Simulation summary

Compound  Space group  Case  Functional  Remark  Mean atomic volume [Å³/atom]  experiment
Ca5PdCu4  P4/mmm  -  PET-OMAD-S (machine-learned potential)  -  21  -
RuInO4  P21/c  -1.5% biaxial strain in the (001) plane  DFT (PBEsol)  doubtful  11  -
BaCaIr2O8  C2, #5  -  DFT (r2SCAN)  -  16  -
Pd2Ga  C2/m, #12  -  hybrid DFT (HSE06)  -  15  Pd2Ga (Pnma): volume = 14.43 Å³/atom (295 K, diffraction)
Co2NiSn  P4/mmm, #123  -  DFT (LDA)  -  12  -
Hg3ZnSe4  Amm2  -  hybrid DFT (HSE06)  -  28  -
La2C2P4ClF  Pm, #6  -  DFT (PBEsol)  -  21  -
La3In4Ge2  C2/m  -  DFT (LDA)  -  26  -
Mg2SnSiAs4  I-4, #82  -2% biaxial strain in the (100) plane  DFT (r2SCAN)  -  25  -
MnCr2GeS6  R3, #146  R3 order with 100% unlike pairs  DFT (PBEsol)  -  16  -
AsSe2  C2/m, #12  at 4 GPa  r2SCAN+D3(BJ)  -  23  -
Zn8AlGa  C2/m, #12  -0.5% biaxial strain in the (001) plane  DFT (PBEsol)  -  15  -
Sb4SSe5  C2/m, #12  -  DFT (r2SCAN)  -  29  -
W6Ni7  R-3m, #166  +1.5% biaxial strain in the (0001) plane  MEAM (force field)  -  13  -
Si2Ge3  R3m, #160  at 1.5 GPa  DFT (r2SCAN)  -  21  -
SrAuGe2  Cmcm, #63  -  MACE-MPA-0 (machine-learned potential)  -  24  -
Al3P2As  C2/m, #12  C2/m order  PET-MAD-S 1.6 (machine-learned potential)  -  17  -
LiBa4Bi3O12  Im-3m, #229  -  DFT (r2SCAN)  -  15  -
NiAg2Al3  P3m1, #156  -  DFT (r2SCAN)  -  15  -
GaS  P-3m1, #164  -  r2SCAN+D3(BJ)  -  22  GaS (P63/mmc): volume = 21.57 Å³/atom (diffraction)
CFN  I4mm, #107  at 4 GPa  r2SCAN+D3(BJ)  -  13  -
Mo4WAl  C2/m, #12  +1% biaxial strain in the (001) plane  SevenNet-l3i5 (machine-learned potential)  -  16  -
ErAlB2O6  R-3  -  hybrid DFT (HSE06)  -  10  -
GeSc2Te4  I-4, #82  -  PET-MAD-S 1.6 (machine-learned potential)  -  38  -
Zr4Pt7Ge6  Im-3m, #229  at 2.5 GPa  PET-OMAD-S (machine-learned potential)  -  16  -
Cd3STe2  Imm2, #44  -  vdW-DF2  -  35  -
Sb2Se2Te  R-3m, #166  at 2 GPa  MACE-MPA-0+D3(BJ) (machine-learned potential)  -  27  Sb2Se2Te (R3m) at ambient pressure: volume = 28.79 Å³/atom (diffraction)
SrIn2O4  Ama2, #40  -  hybrid DFT (HSE06)  -  18  SrIn2O4 (Pnma): volume = 13.10 Å³/atom (diffraction)
ZrHgS2  R-3m, #166  -  PET-OMAD-S (machine-learned potential)  -  24  -
FeCo3Au3  Cm  -  MACE-MPA-0 (machine-learned potential)  -  14  -
Pd3Co2In2  C2/m, #12  +3% biaxial strain in the (100) plane  PET-OMat-S (machine-learned potential)  -  16  -
In2AlNAs2  P-3m1, #164  -  BEEF-vdW  -  19  -